[DFT-HSE06] AlInP2 [P-4m2]: calculated band gap with spin-orbit coupling = 2.19 eV; vs observed: Al0.5In0.5P (alloy, F-43m): smallest direct gap 2.69 eV (film, 5 K)
[r²SCAN with hybrid band edges] a-Sc₀.₉Hf₀.₁O₁.₅₅ on top of 1L MoS₂ (remark: a learned potential made the glass; this method failed its lab check): electron barrier = 2.946 eV, hole barrier = 0.813 eV
[DFT-r2SCAN] Ga_Ge substitutional impurity at the Y₃Ge₅(0001)∥Ge(111) interface, 1.2×10¹⁴ cm⁻² (remark: the Fermi level reaches a band edge; an idealized interface; this method failed its lab check): electron barrier = 0.09 eV, hole barrier = 0.27 eV
[r²SCAN+rVV10 with HSE06 band edges] film of tetragonal Ba₂ZrO₄(001) on cubic TaRuSb(110): valence offset (film less substrate) = -4.22 eV, conduction offset (film less substrate) = -0.85 eV
[r²SCAN+rVV10 with HSE06 band edges] NbS₂ contact to 1L TiS₃ (remark: this method failed a lab check: a barrier's change between two contacts, against spectra): electron barrier = 0.943 eV, hole barrier = 0.172 eV
[r²SCAN+rVV10] cubic Au(111) on top of hexagonal InGaO₃(0001): shortest distance across = 2.29 Å, interface dipole = 0.57 eV
[DFT-r2SCAN] TiSi₂ on a 4H-SiC(0001) substrate: interface energy = 2.33 J/m²
[a dielectric-dependent hybrid with spin–orbit coupling] BiInO₃/SrSnO₃, (001) orientation, at the in-plane lattice constant of KTaO₃: hole barrier from the first layer into the second = 1.497 eV, calculated first layer's gap = 3.575 eV, calculated second layer's gap = 4.530 eV
[DFT-r2SCAN] Mo₂S₃ on an AlGaN₂(0001) substrate: interface energy = 1.70 J/m²
[HSE06 with spin–orbit coupling] In₀.₁₂₅Al₀.₁₂₅Ga₀.₇₅N/Al₀.₀₆₂₅Ga₀.₉₃₇₅N, (0001) orientation, at the in-plane lattice constant of Al₀.₀₆₂₅Ga₀.₉₃₇₅N: electron barrier from the first layer into the second = 0.275 eV, calculated first layer's gap = 2.940 eV, calculated second layer's gap = 3.355 eV
[r²SCAN+rVV10] rhombohedral LaAlO₃(10-14) (distorted by relaxation) on top of tetragonal IrO₂(100) (remark: an idealized interface; this method failed its lab check): inverse interface capacitance with relaxed ions = 1.6 m²/F, added equivalent oxide thickness with relaxed ions = 0.6 Å
[r²SCAN+rVV10 with HSE06 band edges] Sb(0001)/scheelite-type HfGeO₄(001) stack: electron barrier = 1.90 eV